Calculated properties

We ran r2SCAN+U on Ga2VO4 (Imma) and found that its net magnetic moment μ is 0.0 Bohr magnetons per atom.

We ran HSEsol on Cs12Pb11CuBr24Cl12 (P-1) (remark: the magnetic order is undecided) and found that its net magnetic moment μ is 0.0 Bohr magnetons per atom.

We ran r2SCAN+U on LiMg6NiO8 (I4/mmm) and found that its net magnetic moment μ is 0.1 Bohr magnetons per atom.

When Na4CuTeO6 (P2/c, no. 13) is calculated with DFT (r2SCAN) (remark: the magnetic order is undecided), the net magnetic moment μ is 0.1 Bohr magnetons per atom.

We ran DFT (r2SCAN) on NdZnIn (P63/mmc) (remark: 4f moments left out) and found that its net magnetic moment μ is 0.0 Bohr magnetons per atom.

When In24Al7BiP32 (P-43m, no. 215) is calculated with r2SCANh, the net magnetic moment μ is 0.0 Bohr magnetons per atom.

We ran DFT (r2SCAN) on Li3InO3 (P-31c, no. 163) and found that its net magnetic moment μ is 0.0 Bohr magnetons per atom.

We ran HSEsol on Cu8Mg4Ge4AsTe15 (Cm, no. 8) and found that its net magnetic moment μ is 0.0 Bohr magnetons per atom.

We ran r2SCAN+rVV10 on Na6MgCl8 (Fm-3m) and found that its net magnetic moment μ is 0.0 Bohr magnetons per atom.

We ran DFT (r2SCAN) on La2Rh3Ge (R-3m, no. 166) and found that its net magnetic moment μ is 0.0 Bohr magnetons per atom.

When NASICON-type NaHf2(AsO4)3 is calculated with r2SCAN+rVV10, the net magnetic moment μ is 0.0 Bohr magnetons per atom.

We ran DFT (r2SCAN) on NaCaAsO4 (Cmcm, no. 63) and found that its net magnetic moment μ is 0.0 Bohr magnetons per atom.

When LaMg5Ir2 (Immm, no. 71) is calculated with DFT (r2SCAN), the net magnetic moment μ is 0.0 Bohr magnetons per atom.

We ran r2SCAN+rVV10 on ZnHfB4C16N16 (P-3m1, no. 164) (remark: the magnetic order is undecided) and found that its net magnetic moment μ is 0.1 Bohr magnetons per atom.

When InMo3Se3 (P63/m) is calculated with r2SCAN+rVV10, the net magnetic moment μ is 0.0 Bohr magnetons per atom.

We ran hybrid DFT (HSE06) on Ag2InBS4 (I-4) and found that its net magnetic moment μ is 0.0 Bohr magnetons per atom.

We ran hybrid DFT (HSE06) on Sr16TiSn15O48 (I4/m, no. 87) and found that its net magnetic moment μ is 0.0 Bohr magnetons per atom.

When KBaBiWO6 (F-43m, no. 216) is calculated with r2SCAN+rVV10, the net magnetic moment μ is 0.0 Bohr magnetons per atom.

When SrCu2As2 (I4/mmm, no. 139) is calculated with r2SCANh, the net magnetic moment μ is 0.0 Bohr magnetons per atom.

When orthorhombic Sc2W3O12 is calculated with DFT (r2SCAN), the net magnetic moment μ is 0.0 Bohr magnetons per atom.

When Li2MgSiO4 (Pc, no. 7) is calculated with DFT (r2SCAN), the net magnetic moment μ is 0.0 Bohr magnetons per atom.

We ran hybrid DFT (HSE06) on La2Mn6CrRh7O24 (R-3, no. 148) (remark: the magnetic order is undecided) and found that its net magnetic moment μ is 0.1 Bohr magnetons per atom.

When cubic perovskite SrNbO3 (Pm-3m, no. 221) is calculated with DFT (r2SCAN), the net magnetic moment μ is 0.0 Bohr magnetons per atom.

We ran DFT (r2SCAN) on Tb2Pd2In (P4/mbm, no. 127) (remark: 4f moments left out) and found that its net magnetic moment μ is 0.0 Bohr magnetons per atom. In the lab, Tb2Pd2In (P4/mbm) shows a saturation moment per atom of 3.82 μB (in a saturating field, 2 K, magnetisation up to 14 T along the easy c axis).